Calculated properties

Task: estimate the r²SCAN+rVV10 result for zinc-blende cadmium sulfide (space group F-43m, no. 216).
Answer: bulk modulus 63 GPa
In experiments on CdS (P63mc), the bulk modulus is 62 GPa.

Q: What does revPBE+D3 give for calcite-type FeBO3 (space group R-3c) (remark: D3 may have made this false)?
A: The volume is 9.2 Å³ per atom.
When FeBO3 (R-3c) is measured, the volume is 8.95 Å³/atom (diffraction).

Q: What does PBE+D3 give for barium iron selenide (BaFe2Se3) (space group Pnma, no. 62) (remark: in its own antiferromagnetic order)?
A: The net spin moment is 0.00 μ_B/atom.

Q: What does optB86b-vdW give for cubic perovskite potassium manganese fluoride (space group Pm-3m, no. 221)?
A: The volume is 14.8 Å³ per atom.
As measured, KMnF3 (Pm-3m) has a volume of 14.68 Å³/atom (240 K, diffraction).